Computed values

Task: estimate the PET-MAD-S 1.6 (machine-learned potential) result for ZnHgCdTe3 in P3m1 (-1.2% biaxial strain in the (0001) plane).
Answer: volume 32.5 A^3/atom

Q: What does r²SCAN give for SnGe in F-43m (at 6 GPa)?
A: The volume is 26.4 A^3/atom.

Task: estimate the PET-MAD-S 1.6 (machine-learned potential) result for SnGe9 in Imm2 (+0.8% uniaxial strain along [001]).
Answer: volume 24.2 A^3/atom

Task: estimate the GGA-PBEsol result for fct PtCo (at 4.5 GPa).
Answer: volume 12.7 A^3/atom
As measured, PtCo (P4/mmm) at ambient pressure has a volume of 13.34 Å³/atom (diffraction).

Q: What does LDA give for GaIn2PAs2 in P3m1?
A: The volume is 25.2 A^3/atom.

Q: What does LDA give for ferroelectric orthorhombic ZrO2 (-2.4% uniaxial strain along [100])?
A: The volume is 10.9 A^3/atom.
When unstrained ZrO2 (Pca21) is measured, the volume is 11.28 Å³/atom (diffraction).

Q: What does GGA-PBEsol give for Al2GaInP4 in Amm2?
A: The volume is 21.5 A^3/atom.

Task: estimate the SevenNet-l3i5 (machine-learned potential) result for TaPb2ScO6 in Amm2 (+2.4% biaxial strain in the (010) plane).
Answer: volume 14.7 A^3/atom

Q: What does PET-OMat-S (machine-learned potential) give for PdCoMn2 in P4/mmm?
A: The volume is 13.5 A^3/atom.

Q: What does MACE-MPA-0 (machine-learned potential) give for Cr2NiSe4 in Fd-3m?
A: The volume is 19.4 A^3/atom.

Task: estimate the r²SCAN result for tetragonal ZrOS (+2% biaxial strain in the (001) plane).
Answer: volume 14.1 A^3/atom
When unstrained ZrOS (P213) is measured, the volume is 15.40 Å³/atom (diffraction).

Task: estimate the GGA-PBE result for MgGa2SiO6 in P-6m2 (at 1.5 GPa).
Answer: volume 10.3 A^3/atom

Q: What does MACE-MPA-0 (machine-learned potential) give for Ba2MnSnO6 in P-3m1 (+0.5% uniaxial strain along [0001])?
A: The volume is 15.8 A^3/atom.

Task: estimate the EDIP (force field) result for 3C-SiC in F-43m (-3% biaxial strain in the (001) plane).
Answer: volume 10.0 A^3/atom
In experiments on unstrained SiC (F-43m), the volume is 10.35 Å³/atom (diffraction).

Q: What does PET-OMat-S (machine-learned potential) give for Sn4Si4C5Ge3 in Pm (-0.75% biaxial strain in the (100) plane)?
A: The volume is 17.2 A^3/atom.

Task: estimate the PET-OMat-S (machine-learned potential) result for Fe2SbTe in P-6m2 (-0.8% uniaxial strain along [0001]).
Answer: volume 18.0 A^3/atom

Q: What does r²SCAN give for Sn3Sr2BaO9 in P4/mmm (+1.6% uniaxial strain along [110])?
A: The volume is 13.8 A^3/atom.

Q: What does PBEsol+D3 give for GaIn5Se5S in P3m1?
A: The volume is 26.6 A^3/atom.

Task: estimate the GGA-PBEsol result for strontiofluorite (SrF2) (-2% biaxial strain in the (110) plane).
Answer: volume 15.6 A^3/atom
When unstrained SrF2 (Fm-3m) is measured, the volume is 15.54 Å³/atom (diffraction).

Task: estimate the PET-OMat-S (machine-learned potential) result for SrVP2 in I4/mmm.
Answer: volume 19.8 A^3/atom

Task: estimate the PET-OMat-S (machine-learned potential) result for Ni6FeMn in P4/mmm (+1% biaxial strain in the (001) plane).
Answer: volume 11.2 A^3/atom

Task: estimate the GGA-PBEsol result for K2Pd3Se4 in Fddd.
Answer: volume 24.7 A^3/atom

Q: What does MACE-MPA-0 (machine-learned potential) give for GeSiO4 in C2 (+1% biaxial strain in the (010) plane)?
A: The volume is 16.8 A^3/atom.

Q: What does GGA-PBEsol give for Ni3Mo2P in P63/mmc?
A: The volume is 11.7 A^3/atom.

Task: estimate the PET-OMAD-S (machine-learned potential) result for NbScSrBaO6 in P4/nmm (-2.4% uniaxial strain along [110]).
Answer: volume 13.3 A^3/atom

Q: What does MACE-MPA-0 (machine-learned potential) give for Mn3Ni2AgP3 in Amm2 (-0.8% biaxial strain in the (001) plane)?
A: The volume is 12.8 A^3/atom.

Q: What does GGA-PBE give for Zr3Si3N8 in R3 (+0.8% uniaxial strain along [0001])?
A: The volume is 12.1 A^3/atom.

Task: estimate the r²SCAN result for Hg2MgTe3 in I-4m2 (-1.6% uniaxial strain along [110]).
Answer: volume 34.8 A^3/atom

Q: What does GGA-PBEsol give for Fe3Co in P4/mmm (+1.5% biaxial strain in the (001) plane)?
A: The volume is 11.1 A^3/atom.

Q: What does GGA-PBE give for TiZrO4 in P2/c (-1% biaxial strain in the (010) plane)?
A: The volume is 13.0 A^3/atom.

Q: What does r²SCAN give for TiSi2-type Al2Ru?
A: The volume is 13.7 A^3/atom.

Q: What does GGA-PBEsol give for Zn2AuMn3 in Cmmm (-1.6% uniaxial strain along [001])?
A: The volume is 13.8 A^3/atom.